First-principles data

Formula	Symmetry	System	Method	Remark	Result	lab value
Ni2SnSb	P-6m2	-	r2SCAN	-	ρλ perpendicular to the c-axis 8.124 10⁻¹⁶ Ω m²; bulk resistivity × MFP, c direction 15.90 10⁻¹⁶ Ω m²	-
trigonal Al6As5Sb	P3m1, no. 156	+3% biaxial strain in the (0001) plane	r2SCAN	-	ε_zz (z normal to the (0001) plane) -1.368 %	-
trigonal Mg8Te7O	P3m1, no. 156	-	TASK	doubtful	directional harmonic mean hole mass ⟨1/m_h*⟩⁻¹ 0.715 mₑ	-
monoclinic TiSiTa2C4	P2/m, no. 10	on the lattice of TiAlTa2C4	HSEsol	-	DOS near E_F (about ±0.2 eV) 0.259 states/eV per atom	-
tetragonal Rh4ZnGe2	P4/mmm, no. 123	-	PBEsol	-	intrinsic resistivity at 300 K 5.1 μΩ-cm	-
monoclinic Zn2Y2Cu2As3P	Cm, no. 8	-	r2SCAN	-	length of lattice vector a 15.06 Å; length of lattice vector b 4.061 Å; c lattice constant 7.032 Å; D_calc 6.036 g/cc; nearest-neighbor distance averaged over all atoms 2.527 Å; angle between the a and c axes of the conventional cell 117.8 degrees	-
rhombohedral CsOsF6	R-3, no. 148	-1.5% uniaxial strain along [1-100]	r2SCAN	without LO-TO splitting	highest-frequency Γ mode without LO–TO splitting 675 1/cm	-
tetragonal RbLiZnSe2	I-4m2, no. 119	-	optB86b-vdW	-	V/N 24.1 Å³ per atom	-
tetragonal WRh2Al	I4/mmm, no. 139	-	WC	-	DOS near E_F (about ±0.2 eV) 0.884 states/eV per atom; average Fermi velocity 2.911 10⁵ m/s	-
trigonal ZnSe	P3m1, no. 156	-	PET-OMat-S+D3(BJ) (machine-learned potential)	-	V/N 22.7 Å³ per atom	ZnSe (F-43m): volume 22.55 Å³/atom (diffraction)
tetragonal MgCd3	I4/mmm, no. 139	-	SG4	-	bulk resistivity × MFP, c direction 7.861 10⁻¹⁶ Ω m²	-
tetragonal SnSi6C	P-42m, no. 111	-	MACE-MPA-0 (machine-learned potential)	-	E_f 0.24 eV per atom	-
Pb2CdSSe2	Imm2	-	HISS	-	calculated band gap 1.07 eV	-
tetragonal Hg4SSe2Te	I-42m, no. 121	-	PBEsol	-	G_VRH 14.45 GPa; polycrystalline Young's modulus (Hill) 39.58 GPa; elastic modulus C11 61.29 GPa; elastic modulus C12 45.45 GPa; elastic modulus C13 45.58 GPa; elastic modulus C33 60.80 GPa	-
trigonal Mg2Rh	P-3m1, no. 164	-	AM05	-	DOS near E_F (about ±0.2 eV) 0.451 states/eV per atom	-
monoclinic NaLiCa2AsP	Pm, no. 6	-	PET-MAD-S 1.6 (machine-learned potential)	-	V/N 25.2 Å³ per atom	-